Calculated properties

At the HSEsol level, VNbAs2Cl2 (P2/m) shows a largest atomic spin magnetic moment of 2.253 μ_B.

According to DFT-PBEsol, tungsten sulfide (WS<sub>3</sub>) (Imma, No. 74) ((010) plane strained biaxially by -1%) has an electronic DOS in a window of about ±0.2 eV centered on the Fermi energy of 0.519 states/eV per atom, a ΔE vs. the undeformed cell of 2.311 meV atom⁻¹ and a half-trace of the in-plane stress tensor (compression negative) of -1.909 GPa.

At the MACE-MPA-0 (machine-learned potential) level, Ru2PdNiSi2 (P-6m2) shows an E<sub>form</sub> of -0.31 eV per atom.

At the DFT (LDA) level, LiV2O4 (Fd-3m) (-4.5% uniaxial strain along [001], other dimensions held) shows an electronic DOS in a window of about ±0.4 eV centered on the Fermi energy of 0.638 states/eV per atom, a spin polarisation of the electronic states near the Fermi level of 47.61 % and a largest atomic spin magnetic moment of 0.864 μ_B.

When KNiPO4 (Pna21) is measured, a = 8.64, b = 9.28, c = 4.93 Å (diffraction, on the paper's own axes). At the PBE+U level, KNiPO<sub>4</sub> (Pna2<sub>1</sub>, No. 33) shows a cell length a of 8.721 Å, a b of 9.374 Å and a c lattice constant of 4.987 Å.

According to GW (G₀W₀@PBE), GeSi<sub>5</sub> (C2/m, No. 12) (+2% [010] uniaxial strain) has a calculated E<sub>g</sub> of 0.81 eV.

In the lab, unstrained PtTe2 (P-3m1) shows a volume of 24.43 Å³/atom (diffraction). At the r2SCAN+rVV10 level, platinum telluride (PtTe<sub>2</sub>) (P-3m1, No. 164) (+3% [0001] uniaxial strain) shows an average volume per atom of 25.6 A^3/atom.

According to PBE+D4, Al<sub>2</sub>SeS (R3m, No. 160) has an average electron effective mass of 0.47 m₀.

According to DFT-PBEsol, In<sub>8</sub>SeS<sub>4</sub>Te<sub>3</sub> (Cmm2, No. 35) has an E<sub>form</sub> of -0.34 eV per atom.

At the DFT-PBE level, a sheet of Bi4SSe2Te3 shows an average nearest-neighbour interatomic distance of 2.994 Å, a separation of the outermost nuclei along the surface normal of 7.257 Å, a cell length a of 4.275 Å, a b of 7.408 Å and a ⟨d<sub>NN</sub>⟩ (Bi site, 6-fold coordination) of 3.045 Å.

According to PBE0@PBE, TlSbO<sub>3</sub> (R-3, No. 148) has a calculated E<sub>g</sub> of 4.12 eV.

At the DFT-PBE level, B-Nb<sub>2</sub>O<sub>5</sub> (+2% [010] uniaxial strain, lateral dimensions fixed) shows a reciprocal of the direction-averaged inverse hole effective mass of 2.781 m₀, a ΔE vs. the undeformed cell of 2.483 meV atom⁻¹ and an axial stress under uniaxial loading (tensile positive) of 3.668 GPa.